Simulation summary

Crystal & Symmetry & Theory & Volume [Å³ per atom] & measured \\
\hline
LaNbO4 & P4/nbm & DFT-HSE06 & 13.9 & LaNbO4 (C2/c): volume = 13.85 Å³/atom (diffraction) \\
W6RhNi & Pm-3 & DFT (LDA) & 14.5 & - \\